Simulation summary

At the DFT (r2SCAN) level, TbCuO2 (P63/mmc) shows a formation energy per atom of -2.6 eV per atom.
At the r2SCAN+U level, Li3Fe2Cr2O8 (C2/m) shows a formation energy per atom of -2.0 eV per atom.
According to DFT-LDA, TlCdVO4 (Cc) has a formation energy per atom of -1.9 eV per atom.
At the DFT (r2SCAN) level, Co2CuAl3 (P-3m1) shows a formation energy per atom of -0.4 eV per atom.
Experimentally, RhGa3 (P42/mnm) has a formation enthalpy of -179 kJ/mol (by direct synthesis calorimetry). At the DFT (r2SCAN) level, RhGa3 (Cmcm) shows a formation energy per atom of -0.4 eV per atom.
At the DFT (r2SCAN) level, SrNi3B2 (P6/mmm) shows a formation energy per atom of -0.2 eV per atom.
According to r2SCAN+rVV10, Rb3AlAs2 (Ibam) has a formation energy per atom of -0.6 eV per atom.
When LaFeO3 (Pnma) is measured, the formation enthalpy is -1351 kJ/mol (compiled experimental thermochemistry). According to r2SCAN+U, LaFeO3 (Im-3) has a formation energy per atom of -2.8 eV per atom.
At the r2SCAN+rVV10 level, ZrTiI4 (Pmn21) shows a formation energy per atom of -1.0 eV per atom.
At the r2SCAN+rVV10 level, LaI2Br (P-1) (spin-restricted) shows a formation energy per atom of -1.9 eV per atom.
At the DFT (r2SCAN) level, Th4ZnAl3 (Pm) shows a formation energy per atom of -0.3 eV per atom.
According to DFT (r2SCAN), LaLuF6 (P1) has a formation energy per atom of -4.4 eV per atom.